Na2O (Fm-3m) by r²SCAN+D3 → formation enthalpy -1.4 eV/atom; vs expt.: formation enthalpy -1.44 eV/atom (anti-fluorite, 298 K)
CsYHgSe$_3$ (Cmcm) by LDA → formation enthalpy -1.3 eV/atom
Hf$_5$Sn$_3$ (P6$_3$/mcm) by PBEsol → formation enthalpy -0.4 eV/atom
TiNiSb (F$\bar{4}$3m) by rVV10 → formation enthalpy -0.4 eV/atom
Pd$_2$HfIn (Fm$\bar{3}$m) by r²SCAN → formation enthalpy -0.7 eV/atom
A15 Zr$_3$Au (Pm$\bar{3}$n) by MS2 → formation enthalpy -0.4 eV/atom
SmBiW$_2$O$_9$ (Pnma) by r²SCAN+rVV10 → formation enthalpy -2.5 eV/atom
Pt2B (P63/mmc) by r²SCANh → formation enthalpy -0.2 eV/atom
orthorhombic TbMnO$_3$ by vdW-DF2 → formation enthalpy -3.0 eV/atom
C15 ZrCo$_2$ by optB88-vdW → formation enthalpy -0.4 eV/atom; vs expt.: formation enthalpy -107 kJ/mol, or -0.371 eV/atom (298 K, direct synthesis calorimetry)
rock-salt EuTe (Fm$\bar{3}$m) by r²SCAN+rVV10 → formation enthalpy -2.0 eV/atom; vs expt.: formation enthalpy -389.9 kJ/mol, or -2.021 eV/atom (rock-salt, 298 K)
Nd$_3$Ni$_{13}$B$_2$ (P6/mmm) by vdW-DF2 → formation enthalpy -0.4 eV/atom
CdI2-type VCl$_2$ by MS2 → formation enthalpy -1.6 eV/atom; vs expt.: formation enthalpy -107 kcal/mol (298 K)
cubic GeTe (Fm$\bar{3}$m) by PBE+D3 → formation enthalpy -0.1 eV/atom; vs expt.: GeTe (R3m): formation enthalpy -33.4 kJ/mol, or -0.173 eV/atom (298 K)
FeSi-type OsSi by vdW-DF3-opt2 → formation enthalpy -0.3 eV/atom; vs expt.: formation enthalpy -65.2 kJ/mol (298 K)
Ni$_2$P (P$\bar{6}$2m) by PBE → formation enthalpy -0.5 eV/atom; vs expt.: formation enthalpy -44 kcal/mol (298 K)
Lu$_5$Ge$_3$ (P6$_3$/mcm) by PET-MAD (a learned potential that was trained on r²SCAN), at its own relaxed structure and not DFT's → formation enthalpy -0.8 eV/atom; vs expt.: formation enthalpy -0.9649 eV/atom (298.15 K)
rock-salt BaS by r²SCAN+D3 → formation enthalpy -2.5 eV/atom; vs expt.: formation enthalpy -440 kJ/mol, or -2.3 eV/atom (NaCl type (B1), 298 K)
Mn$_3$Si (Fm$\bar{3}$m) by PBE0 → formation enthalpy 0.0 eV/atom; vs expt.: formation enthalpy -103 kJ/mol, or -0.268 eV/atom (298 K)
Cu3SbSe4 (I-42m) by r²SCAN → formation enthalpy -0.2 eV/atom; vs expt.: formation enthalpy -178.6 kJ/mol (powder, 298 K, EMF)
CsCl-type ZrIr by vdW-DF3-opt2 → formation enthalpy -0.8 eV/atom
tetragonal BaC$_2$ (I4/mmm) by HSE06 → formation enthalpy 0.0 eV/atom; vs expt.: formation enthalpy -18 kcal/mol (298 K)
orthorhombic LaFeO3 (Pnma) by HSE06+D3 → formation enthalpy -2.8 eV/atom; vs expt.: formation enthalpy -1351 kJ/mol (compiled experimental thermochemistry)
AlB2-type TiB$_2$ by revPBE → formation enthalpy -1.0 eV/atom; vs expt.: formation enthalpy -323.8 kJ/mol, or -1.119 eV/atom (298 K)
rock-salt RbI (Fm-3m) by revPBE+D3 → formation enthalpy -1.5 eV/atom; vs expt.: formation enthalpy -330 kJ/mol (298 K, thermochemical table)
chalcopyrite LiGaTe2 (I-42d) by LDA → formation enthalpy -0.6 eV/atom
CrSi (P2$_1$3) by HSE06+D3 → formation enthalpy -0.1 eV/atom; vs expt.: formation enthalpy -53.3 kJ/mol (298 K, Knudsen effusion mass spectrometry)
tetragonal PbTiO3 (P4mm) by LAK → formation enthalpy -2.6 eV/atom; vs expt.: formation enthalpy -1198.7 kJ/mol (macedonite, 298.15 K)
zincospiroffite (Zn$_2$Te$_3$O$_8$) by HSE06 → formation enthalpy -1.2 eV/atom; vs expt.: formation enthalpy -1722 kJ/mol (powder, 298.15 K, acid-solution calorimetry in 5 N HCl)
ZnS$_2$ (Pa$\bar{3}$) by HSEsol → formation enthalpy -0.5 eV/atom
zinc-blende ZnTe by r²SCAN → formation enthalpy -0.6 eV/atom; vs expt.: formation enthalpy -28.1 kcal/mol (298 K)
tetragonal ZrAl$_3$ by optB88-vdW → formation enthalpy -0.5 eV/atom; vs expt.: formation enthalpy -206 kJ/mol (at 298 K, by solution calorimetry)